{"compound": "Pd2Ga2Al", "space_group": "P-3m1", "method": "DFT (r2SCAN)", "resistivity at 300 K [μΩ cm]": 9.2}
{"compound": "SrErIr4", "space_group": "F-43m", "method": "hybrid DFT (HSE06)", "largest spin moment on one atom [μB]": 3.033}
{"compound": "NiCu4", "space_group": "I4/m", "system": "+1.2% biaxial strain in the (001) plane", "method": "DFT (PBEsol)", "density of states within about 0.2 eV of the Fermi level [states/eV per atom]": 0.431, "energy relative to the unstrained cell [meV/atom]": 1.536, "mean in-plane stress, positive in tension [GPa]": 1.754}
{"compound": "IrRh5Ni3", "space_group": "P31m", "method": "DFT (PBEsol)", "bulk modulus [GPa]": 278}
{"compound": "Na3Ba2CaP2Sb", "space_group": "Amm2", "method": "PET-MAD-S 1.6 (machine-learned potential)", "formation energy [eV/atom]": -1.00}
{"compound": "TeO2", "space_group": "C2", "method": "DFT (r2SCAN)", "calculated smallest direct gap [eV]": 3.523, "experimental value": "TeO2 (alpha-TeO2 (paratellurite), P41212): smallest direct gap = 3.79 eV (powder, diffuse reflectance spectroscopy)"}
{"compound": "CdZn4Se3Te2", "space_group": "R3m", "method": "N12", "formation energy [eV/atom]": -0.49}
{"compound": "MgSbSe2I", "space_group": "C2/m", "system": "-0.8% uniaxial strain along [100]", "method": "MACE-MPA-0 (machine-learned potential)", "energy relative to the unstrained cell [meV/atom]": 0.192, "uniaxial stress, positive in tension [GPa]": -0.261}
{"compound": "YSc3In2N6", "space_group": "P2/m", "method": "DFT (PBEsol)", "remark": "doubtful", "mean electronic relative permittivity": 10.30, "mean lattice thermal conductivity at 300 K [W/(m K)]": 8.735, "mean lattice thermal conductivity at 300 K with a single isotope of each element [W/(m K)]": 8.738, "long-wavelength refractive index (mean over directions)": 3.209}
{"compound": "CsYS2", "space_group": "R-3m", "method": "DFT (r2SCAN)", "formation energy [eV/atom]": -2.16}
{"compound": "Au2Al2SSe3", "space_group": "C2", "method": "DFT (r2SCAN)", "mean electronic relative permittivity": 6.708, "long-wavelength refractive index (mean over directions)": 2.590}
{"compound": "Cs2HgBr3Cl", "space_group": "Cm", "method": "hybrid DFT (HSE06)", "remark": "doubtful", "hole mass (harmonic mean over directions) [m_e]": 2.869}
{"compound": "Zr2AgCu", "space_group": "P4mm", "method": "PET-MAD-S 1.6 (machine-learned potential)", "elastic constant C44 [GPa]": 59.53, "Poisson's ratio (Hill average)": 0.307, "longitudinal speed of sound in a polycrystal [km/s]": 4.547, "transverse speed of sound in a polycrystal [km/s]": 2.400, "elastic Debye temperature [K]": 300.3}
{"compound": "Cs4AgAuPAs", "space_group": "Cm", "method": "PET-MAD-S 1.6 (machine-learned potential)", "formation energy [eV/atom]": -0.53}
{"compound": "LiHS", "space_group": "Ama2", "system": "on the lattice of LiHSe", "method": "PBE0", "remark": "without LO-TO splitting", "highest zone-center phonon [cm-1]": 2687}
{"compound": "Ag2HgGeS3Se", "space_group": "Cm", "method": "revTPSS", "calculated band gap [eV]": 0.21}
{"compound": "NbRh2Pt", "space_group": "P4/mmm", "method": "DFT (PBEsol)", "density of states within about 0.2 eV of the Fermi level [states/eV per atom]": 0.656, "mean Fermi velocity [10⁵ m/s]": 3.802, "shear modulus (Hill average) [GPa]": 153.3, "Young's modulus (Hill average) [GPa]": 389.9, "elastic constant C11 [GPa]": 442.8, "elastic constant C12 [GPa]": 204.6}
{"compound": "BaPt2As", "space_group": "I-42d", "system": "-1% uniaxial strain along [110]", "method": "PET-OMat-S (machine-learned potential)", "volume [Å³/atom]": 28.5}
{"compound": "SrTe", "space_group": "P63/mmc", "system": "at 3 GPa", "method": "r2SCAN+D3(BJ)", "volume [Å³/atom]": 34.8}
{"compound": "CaLa2GeN", "space_group": "P4/mmm", "system": "on the lattice of CaLa2SnN", "method": "TM", "density of states within about 0.2 eV of the Fermi level [states/eV per atom]": 0.470}
{"compound": "Pt6Si3Ge", "space_group": "C2/m", "method": "r2SCAN-L", "remark": "doubtful: it includes the strain energy of another functional's geometry", "energy of mixing from Pt3Ge2 and Pt3Si2 in the Cmcm structure [meV/atom]": -6.602}
{"compound": "NiZnAs", "space_group": "P4/nmm", "method": "hybrid DFT (HSE06)", "density of states within about 0.2 eV of the Fermi level [states/eV per atom]": 0.296}
{"compound": "ThCr2Si2-type SrCo2Si2", "space_group": "I4/mmm", "system": "+1% biaxial strain in the (001) plane", "method": "r2SCAN+rVV10", "density of states within about 0.2 eV of the Fermi level [states/eV per atom]": 0.395, "energy relative to the unstrained cell [meV/atom]": 2.322, "mean in-plane stress, positive in tension [GPa]": 2.181}
{"compound": "Cu2Au2Ag", "space_group": "C2/c", "system": "+1.5% biaxial strain in the (001) plane, other dimensions held", "method": "DFT (PBEsol)", "lowest optical phonon at the zone centre (negative if imaginary) [cm⁻¹]": 37.72}